Simulation summary

formula	space group	system	method	result	experiment
Sr4SiGeO8	Cmmm	-	HSE	calculated smallest direct gap 5.148 eV	-
tetragonal Cd2 Fe3 Ti1	P4/mmm	-	GGA-PBEsol	net magnetic moment 0.88 μB per atom	-
rhombohedral O12 Os1 Y6	R-3	-	r²SCAN	reflectance at 589 nm 16.75 %; refractive index at 589 nm 2.330; extinction coefficient at 589 nm 0.325; refractive index at 193 nm 2.682; extinction coefficient at 193 nm 0.587	-
C7H3ClN2O2	P-1	+1.5% biaxial strain in the (001) plane	r2SCAN+D3(BJ)	volume 12.4 Å³ per atom	unstrained C7H3ClN2O2 (P-1): volume = 12.91 Å³/atom (294 K, diffraction)
orthorhombic Au2 Cr1	Pnma	at 6 GPa	TASK	calculated band gap 0.00 eV	-
tetragonal Co1 Ni2 Ti1	P4/mmm	at the lattice parameters of TiNi2Pd	r²SCAN	bulk modulus 119 GPa	-
CsKNa2Te2	Pmma	-	r²SCAN	density 3.437 g/cm³; mean distance to the nearest neighbour 3.335 Å	-
tetragonal Ca1 Sr5	P4/mmm	-	r²SCAN	density of states within about 0.2 eV of the Fermi level 1.431 states/eV per atom; elastic constant C11 12.57 GPa; elastic constant C12 13.06 GPa; elastic constant C13 10.20 GPa; elastic constant C33 15.14 GPa; elastic constant C44 11.45 GPa	-
monoclinic Ca1 Ga1 Pd1	P21/c	-	SevenNet-0 (machine-learned potential)	volume 21.3 Å³ per atom	-
monoclinic Ge1 Si13	Cm	-	GLLB-SC	hole mass (harmonic mean over directions) 0.231 m_e	-
gray tin (Sn)	-	-	LDA (VWN)	calculated band gap 0.00 eV	band gap = 0.0 eV (α, 300 K)
orthorhombic Ba1 Bi2 Co1	Cmcm	AFM, alternating (001) planes	GGA-PBEsol	volume 27.4 Å³ per atom	-